First-principles data

Q: What does SevenNet-l3i5 (machine-learned potential) give for Co3Rh3W2 in Amm2 (remark: without LO-TO splitting)?
A: The highest Γ-point phonon frequency is 240 cm-1.

Task: estimate the GGA-PBE result for BaSrNb2O6 in P4/mmm (+2% biaxial strain in the (100) plane).
Answer: unit-cell parameter c 8.333 Å, density 5.954 g/cm^3, mean nearest-neighbour distance 2.224 Å, shortest bond length from O to its first coordination sphere 2.029 Å, maximum first-shell O–neighbour separation r_max 2.117 Å and out-of-plane strain normal to (100) -0.958 %

Q: What does GGA-PBE give for Zr4RuPt3Si4 in Pm (+2% uniaxial strain along [010])?
A: The computed bandgap is 0.00 eV.

Task: estimate the DFT-LDA result for BrCsGeI2 in C2 (remark: doubtful).
Answer: CBM effective mass 0.18 m_e

Q: What does PBE+D3(BJ) give for MoSe2Te2W in Imm2 (+3% uniaxial strain along [001], other dimensions held)?
A: The CBM effective mass is 0.58 m_e.

Q: What does DFT-LDA give for Ni5Au3 in I4/mmm?
A: The magnetic moment per atom is 0.25 μB per atom.

Experiment gives unstrained Ni5Th (P6/mmm) a = 4.929, c = 3.999 Å (diffraction).
Q: What does GGA-PBEsol give for Ni5Th in P6/mmm (+0.75% biaxial strain in the (0001) plane)?
A: The a-axis lattice constant is 4.907 Å, the unit-cell parameter c is 3.914 Å, the density is 10.69 g/cm^3, the mean nearest-neighbour distance is 2.485 Å, the shortest bond length from Th to its first coordination sphere is 2.833 Å and the maximum first-shell Th–neighbour separation r_max is 3.138 Å.

Task: estimate the PBE+U result for F11V2Y in I4/mcm.
Answer: V/N 13.7 A^3/atom

Task: estimate the DFT-LDA result for Fe3SeTe2 in P4mm (+3% uniaxial strain along [100]).
Answer: magnetic moment per atom 1.00 μB per atom

Task: estimate the DFT-LDA result for BrMg2MoN2 in P-6m2.
Answer: heat of formation -0.69 eV/atom

In experiments on RbI (Fm-3m), the volume is 49.21 Å³/atom (diffraction).
Q: What does LAK give for rock-salt rubidium iodide in Fm-3m?
A: The V/N is 49.9 A^3/atom.

Q: What does EAM (force field) give for CuTa in P-6m2?
A: The lowest zone-center optical phonon frequency (negative if imaginary) is 74.59 cm-1.